Calculated properties

## Bi2Sc2Se3Te3 (space group Cm)
r²SCAN+D3(BJ) results
volume: 30.1 Å³ per atom

## monoclinic CSi7 (space group #6)
DFT (PBE) results
volume: 17.5 Å³ per atom

## WC-type MoP, at 5 GPa
DFT (PBE) results
volume: 14.2 Å³ per atom
measured: MoP (P-6m2) at ambient pressure: volume 14.35 Å³/atom (diffraction)

## CaInAs (space group P63/mmc)
PET-MAD-S 1.6 (machine-learned potential) results
volume: 25.5 Å³ per atom

## tetragonal Ni2LiSi3 (space group #141)
DFT (PBE) results
volume: 11.7 Å³ per atom

## rhombohedral AlIn4P5 (space group #160), -2% biaxial strain in the (0001) plane
GFN1-xTB (tight binding) results
volume: 24.8 Å³ per atom

## alpha-quartz SiO2 (space group P3221)
Tersoff (force field) results
volume: 13.7 Å³ per atom
measured: volume 12.58 Å³/atom (diffraction)

## trigonal AlGa2N3 (space group #156), +3% uniaxial strain along [11-20]
DFT-LDA results
volume: 11.0 Å³ per atom

## AuHO (space group Aem2), -2.4% biaxial strain in the (100) plane
r²SCAN+D3(BJ) results
volume: 12.0 Å³ per atom

## InGaAs2 (space group P3m1), -1% biaxial strain in the (10-10) plane
DFT (PBE) results
volume: 26.3 Å³ per atom

## orthorhombic Ni3Pd3FeMn (space group #38), +3% biaxial strain in the (001) plane
DFT (PBEsol) results
volume: 12.8 Å³ per atom

## rhombohedral HgSr2B2O6 (space group #166)
DFT (PBE) results
volume: 13.6 Å³ per atom

## trigonal AlCuAg (space group #156), at 9 GPa
DFT-LDA results
volume: 13.3 Å³ per atom

## trigonal InAuSe2 (space group #156)
PET-MAD-S 1.6 (machine-learned potential) results
volume: 28.1 Å³ per atom

## tetragonal MgGeO3 (space group #140), at 10 GPa
SevenNet-l3i5 (machine-learned potential) results
volume: 9.4 Å³ per atom
measured: MgGeO3 (C2/c) at ambient pressure: volume 10.88 Å³/atom (293 K, diffraction)

## rhombohedral Zr2CN (space group #166), +1% biaxial strain in the (0001) plane
SevenNet-0 (machine-learned potential) results
volume: 12.9 Å³ per atom

## Ti4Al2CN (space group P-3m1), at 5 GPa
DFT (PBEsol) results
volume: 12.9 Å³ per atom

## monoclinic Ni2Co4Ru (space group #8), +0.8% biaxial strain in the (010) plane
PET-OMat-S (machine-learned potential) results
volume: 11.5 Å³ per atom

## rhombohedral Hf2GeSn (space group #160)
DFT (PBEsol) results
volume: 21.8 Å³ per atom

## hexagonal Nb4P2O (space group #187)
DFT (PBEsol) results
volume: 15.3 Å³ per atom

## tetragonal Al2CuRh (space group #123)
DFT (PBEsol) results
volume: 13.1 Å³ per atom

## cubic TaZnNdPbO6 (space group #216), at 5 GPa
LAK results
volume: 12.7 Å³ per atom

## BePbSTe (space group R3m)
DFT-LDA results
volume: 22.1 Å³ per atom

## tetragonal Lu3Si2F (space group #115)
DFT (PBE) results
remark: doubtful: it relaxed to a cell whose proportions differ from the given one's by over 8%
volume: 22.1 Å³ per atom

## orthorhombic VAgK2Se4 (space group #70)
AM05 results
volume: 29.1 Å³ per atom
measured: volume 28.67 Å³/atom (diffraction)

## rhombohedral Nb2Hf3N5 (space group #166), at 12 GPa
DFT (PBEsol) results
volume: 10.6 Å³ per atom

## trigonal Sn3SeTe2 (space group #164)
MS2 results
volume: 29.4 Å³ per atom

## monoclinic V4Co2O13 (space group #12)
PBE+U results
volume: 12.6 Å³ per atom

## BAlPBi (space group R3m), at 4 GPa
PET-OMAD-S (machine-learned potential) results
volume: 18.0 Å³ per atom

## trigonal GeReSe4 (space group #156), at 0.5 GPa
rev-vdW-DF2 results
volume: 21.4 Å³ per atom

## AlN
DFT (PBEsol) results
volume: 10.5 Å³ per atom
measured: volume 10.43 Å³/atom (diffraction)

## trigonal SnTiS2Se2 (space group #156)
PBE+D3(BJ) results
volume: 21.9 Å³ per atom